1T-SnSe₂ by revPBE+D3(BJ) (remark: without LO-TO splitting) -> highest optical phonon frequency at Γ 241 cm⁻¹
w-BN [P63mc] by revPBE+D3(BJ) -> theoretical direct gap Eg,dir 8.361 eV [measured: BN (hexagonal (layered), P63/mmc): smallest direct gap 6.42 eV (film, 300 K, photocurrent excitation spectroscopy)]
SnPdCuAg [F-43m] by PET-MAD-S 1.6 (machine-learned potential) -> C11 100.0 GPa, C12 106.4 GPa, C44 44.32 GPa
HfZrO4 [P-4m2], +1.6% uniaxial strain along [001], other dimensions held by DFT (PBE) -> strain-induced change in total energy 1.968 meV/atom, tension-positive uniaxial stress 3.832 GPa